Computed values

| Compound | Space group | System | experimental value | Method | Remark | Result |
|---|---|---|---|---|---|---|
| VScO4 | C2/c, no. 15 | Ag at the vanadium position (Ag_V), site fraction 1/4 | undoped VScO4 (I41/amd): optical gap = 3.49 eV (77 K, lowest band of the luminescence excitation spectrum) | LDA+U | doubtful | computed maximum gap around the Fermi energy 1.194 eV |
| delafossite InAgO2 | R-3m, no. 166 | Tl at the In position (Tl_In), site fraction 1/7 | - | DFT-r2SCAN | - | a-axis lattice constant 3.304 angstrom; length of lattice vector c 18.99 angstrom; ⟨dNN⟩ (dopant site, 6-fold coordination) 2.270 angstrom; relative variation of the volume per atom 1.399 % |
| AlInCu2Pt2Ti2 | P-4m2, no. 115 | - | - | r2SCAN+SOC | - | electronic DOS in a window of about ±0.4 eV centered on the Fermi energy 0.409 states/eV per atom |
| Ni3Te2Se4 | C2/m | (110) surface, 14.4 Å film | - | SOGGA | - | computed band gap Eg 0.0 eV |
| NiCuLaGe2 | I-4m2, no. 119 | - | - | DFT-r2SCAN | - | formation energy -0.7 eV per atom |
| In2Ag2Au3 | P-1, no. 2 | (001)-oriented surface, 6.6 Å thick layer | - | WC | doubtful | electronic DOS in a window of about ±0.2 eV centered on the Fermi energy 0.359 states/eV per atom |
| RuCoP2 | P21/m, no. 11 | neutral P-on-Ru antisite defect (P_Ru), 32 atoms per supercell | - | DFT-r2SCAN | doubtful: the result may have an error that comes from the set-up or the analysis | average outward displacement of the defect's nearest neighbors 0.018 angstrom |
| Cu5Mg | R32, no. 155 | (10-10)-oriented surface, 7.8 Å thick layer | - | DFT-r2SCAN | - | electronic DOS in a window of about ±0.2 eV centered on the Fermi energy 0.321 states/eV per atom |